According to SevenNet-0 (machine-learned potential), MgTeO4 (I-4, tetragonal) has a cell volume per atom of 22.9 Å³ per atom. According to DFT (PBEsol), IrPS (P2_13, cubic) has a cell volume per atom of 14.9 Å³ per atom. At the r2SCAN+SOC level, ZrCuAg (P4/nmm, tetragonal) shows a cell volume per atom of 17.3 Å³ per atom. At the MACE-MPA-0 (machine-learned potential) level, BaSrCa2O2S2 (P3m1, trigonal) shows a cell volume per atom of 25.2 Å³ per atom. According to DFT-LDA, In2Ga2P3As (P-4m2) has a cell volume per atom of 22.6 Å³ per atom. According to DFT (r2SCAN), CoPd3 (Pm-3m) has a cell volume per atom of 14.2 Å³ per atom. According to DFT (r2SCAN), BaSrZn2O2S2 (P3m1, trigonal) has a cell volume per atom of 20.3 Å³ per atom. According to TPSS, Mg4GeSe5 (I4/m, tetragonal) (+1% biaxial strain in the (001) plane) has a cell volume per atom of 21.4 Å³ per atom. At the r2SCAN+rVV10 level, vanadium(V) sulfide (P2_1/m, monoclinic) shows a cell volume per atom of 20.2 Å³ per atom. According to MS-B86bl, CsRb2Ir3S6 (Cm, monoclinic) (-2% biaxial strain in the (001) plane) has a cell volume per atom of 21.4 Å³ per atom. According to hybrid DFT (HSE06), V3PdAu (Fmm2, orthorhombic) has a cell volume per atom of 14.2 Å³ per atom. At the rev-vdW-DF2 level, MgGaAl (I4mm, tetragonal) shows a cell volume per atom of 18.6 Å³ per atom. According to DFT (PBEsol), beryllium monoxide (Pm-3n, cubic) (at 10 GPa) has a cell volume per atom of 8.0 Å³ per atom. When BeO (P63mc) at ambient pressure is measured, the volume is 6.90 Å³/atom (diffraction). At the MACE-MPA-0 (machine-learned potential) level, C4SiGe3 (R3m) shows a cell volume per atom of 13.4 Å³ per atom. According to r2SCAN+SOC, HfAgIn (P63/mmc) has a cell volume per atom of 20.0 Å³ per atom. At the DFT (PBEsol) level, Ra2SrCaBr8 (C2/m, monoclinic) shows a cell volume per atom of 34.9 Å³ per atom. At the PET-OMat-S (machine-learned potential) level, ZrTiC (P-62m, hexagonal) shows a cell volume per atom of 13.4 Å³ per atom. At the HSE12s level, Ga2PSb (C2/m, monoclinic) shows a cell volume per atom of 20.0 Å³ per atom. According to PET-OMat-S (machine-learned potential), KAlF2Cl2 (P4/mmm) has a cell volume per atom of 18.9 Å³ per atom. At the hybrid DFT (HSE06) level, MgY2F8 (C2/m, monoclinic) shows a cell volume per atom of 13.1 Å³ per atom. At the DFT (PBEsol) level, FrCs3Pt2H4 (Amm2, orthorhombic) shows a cell volume per atom of 25.2 Å³ per atom. At the hybrid DFT (HSE06) level, MgAl2TiO6 (R3) shows a cell volume per atom of 9.2 Å³ per atom. According to HISS, Ti5Ir (Cmmm, orthorhombic) has a cell volume per atom of 16.0 Å³ per atom. According to DFT (PBEsol), Ba2NiPt2 (P-3m1) has a cell volume per atom of 30.8 Å³ per atom.